According to PBE, In2BiBr (Imm2) (+2.25% biaxial strain in the (001) plane) has an electronic DOS in a window of about ±0.2 eV centered on the Fermi energy of 0.336 states/eV per atom and a mean Fermi velocity ⟨v_F⟩ of 6.340 10⁵ m/s.

At the r2SCAN level, C1 N2 V6 (P312) shows an electronic DOS in a window of about ±0.2 eV centered on the Fermi energy of 0.469 states/eV per atom.

According to TPSS, Pb6 S5 Se1 (C2/m) (at p = 2 GPa) has a cell volume per atom of 26.2 Å³ per atom.

According to r2SCAN, ordered In0.75Ga0.25P (P3m1) (+2% uniaxial deformation along [1-100]) has a strain energy of 3.042 meV atom⁻¹ and a stress along the uniaxial loading direction (positive for tension) of 2.012 GPa.

At the HSE06@PBE level, ordered In0.5Al0.5N (I-42d) (under biaxial strain of +3.6% in the (001) plane) shows a calculated E_g (direct) of 2.208 eV. In experiments on In0.5Al0.5N (alloy, wurtzite, P63mc), the optical gap is 2.56 eV (film, sputtered on sapphire, degenerate n-type 10^20-10^21 cm-3, Burstein-Moss shifted).

At the PBEsol level, ordered CdS0.5Se0.5 (P3m1) shows an effective mass of electrons of 0.08 m_e.

According to PBE0@PBE, cubic Sr2ZnMoO6 (under biaxial strain of +2.25% in the (110) plane) has a calculated E_g of 4.66 eV. Experimentally, unstrained Sr2ZnMoO6 (I4/m) has a band gap of 2.7 eV (powder, diffuse reflectance).

At the r2SCAN level, Nb2 Se3 (P21/m) (under biaxial strain of -1.5% in the (001) plane) shows an electronic DOS in a window of about ±0.2 eV centered on the Fermi energy of 0.470 states/eV per atom, a strain energy of 4.187 meV atom⁻¹ and an average in-plane normal stress (+ tensile, − compressive) of -1.981 GPa.

At the PBEsol level, ThPdSn (F-43m) shows a cell volume per atom of 25.2 Å³ per atom.

At the PBEsol level, A-type Y2O3 (P-3m1) (+3% biaxial strain in the (11-20) plane) shows a unit-cell parameter a of 3.695 angstrom, a unit-cell edge length c of 5.956 angstrom, a density ρ of 5.483 g/cm^3, a ⟨d_NN⟩ of 2.262 angstrom, a shortest bond length from Y to its first coordination sphere of 2.193 angstrom and a distance from Y to its farthest first-shell neighbor of 2.667 angstrom. Experimentally, unstrained Y2O3 (Ia-3) has a density of 5.031 g/cm³ (theoretical density of full-dense solid).

At the r2SCAN level, Co2 Mn1 Ni2 Pt2 Ru1 (P4/mmm) (under biaxial strain of -3.6% in the (001) plane) shows a cell volume per atom of 12.4 Å³ per atom.

According to SCAN, Ta (tantalum) (Fm-3m) (remark: doubtful: the cell is unstable against strain in DFT) has an elastic stiffness c11 of 90.88 GPa, an elastic stiffness c12 of 255.4 GPa and an elastic stiffness c44 of 28.89 GPa.

According to PBEsol, Ag2 S4 Sn1 Tl2 (Ibam) has an effective mass of electrons of 0.32 m_e.

According to PBEsol, Ag2S (Cmcm) (-1.5% biaxial strain in the (001) plane) (remark: without LO-TO splitting) has a highest-frequency Γ mode without LO–TO splitting of 295 cm^-1.

According to PBE, a sheet of InS (+0.75% uniaxial strain in its plane, at right angles to a shortest lattice vector) has a lowest zone-centre optic mode frequency (negative when imaginary) of 43.25 cm^-1.

At the PET-OMAD-S+D3(BJ) (machine-learned potential) level, In3NAs2 (Imm2) (+3% biaxial strain in the (001) plane) shows a cell volume per atom of 23.0 Å³ per atom.